compound; symmetry; functional; volume [Å³/atom]; measured
Mg3Pd2Y; P6/mmm; DFT-PBE; 20.3; -
Dy2O2Te; I4/mmm; DFT-r2SCAN; 19.0; volume 19.09 Å³/atom (diffraction)
F2KOSc; P4/mmm; r²SCAN+rVV10; 14.0; -
LaMgPb; P-62m; DFT-r2SCAN; 29.5; -